r²SCAN+rVV10 run on wurtzite-derived Mg2N3P finished: compression modulus = 164 GPa
r²SCAN+rVV10 run on GePd8 [#139] finished: compression modulus = 194 GPa
r²SCAN run on Ag4Se2Te [#1] finished: compression modulus = 40 GPa
r²SCAN run on Ca3Ta2O8 [I41/a] finished: compression modulus = 130 GPa
r²SCAN run on Cd2Zn [#225] finished: compression modulus = 56 GPa
r²SCAN run on Mg2Au6Ga [P42/mnm] finished: compression modulus = 119 GPa
r²SCAN+rVV10 run on MgZnPN3 [Cc] finished: compression modulus = 182 GPa
PBEsol run on HgBi2 [P-3m1] finished: compression modulus = 32 GPa
r²SCAN+rVV10 run on CuInMg2Se4 [#8] finished: compression modulus = 55 GPa
r²SCAN+rVV10 run on Bi5In5Sn2 [#12] finished: compression modulus = 46 GPa
r²SCAN run on Ba3OZn [#221] finished: compression modulus = 32 GPa
PBEsol run on Li11P5Ti [#8] finished: compression modulus = 41 GPa
r²SCAN run on GaLiZn3 [#63] finished: compression modulus = 64 GPa
r²SCAN+U run on CuFeGa4O8 [I-4m2] finished: compression modulus = 192 GPa
r²SCAN run on Ca2O4Ti [#55] finished: compression modulus = 143 GPa
r²SCAN run on BBaF2GaO3 [#176] finished: compression modulus = 78 GPa
r²SCAN+rVV10 run on alpha-lithium hexahydroaluminate finished: compression modulus = 38 GPa; vs experimental value: bulk modulus 32 GPa (powder, synchrotron X-ray diffraction in a diamond anvil cell)
r²SCAN+rVV10 run on Sr4PtO6 [R-3c] finished: compression modulus = 109 GPa
r²SCAN run on B5O12Tm3 [#53] finished: compression modulus = 213 GPa
r²SCAN run on Ti4BN2 [Cmcm] finished: compression modulus = 229 GPa
r²SCAN run on CoNi4H [R-3m] finished: compression modulus = 220 GPa
r²SCAN+rVV10 run on Br3InSn [#161] finished: compression modulus = 11 GPa
r²SCAN+rVV10 run on Sr2LuBiO6 [P21/c] finished: compression modulus = 139 GPa
r²SCAN+U run on BaO9V4 [#13] finished: compression modulus = 89 GPa
PBEsol run on ordered ScSe0.8S0.2 [#87] finished: compression modulus = 91 GPa
r²SCAN+rVV10 run on Hg2Te2Y5 [#64] finished: compression modulus = 67 GPa
r²SCAN run on B4MoTi3W2 [#38] finished: compression modulus = 265 GPa
r²SCAN run on BGa3O6 [#62] finished: compression modulus = 213 GPa
r²SCAN+U run on α-iron(III) oxide finished: compression modulus = 215 GPa; vs experimental value: bulk modulus 202.7 GPa (corundum type (alpha), ceramic, ultrasonic)
r²SCAN+U run on garnet-type Fe2Ge3Mn3O12 finished: compression modulus = 145 GPa
r²SCAN run on BeBiPSi [#9] finished: compression modulus = 72 GPa
r²SCAN+rVV10 run on AgS3SrY [#63] finished: compression modulus = 59 GPa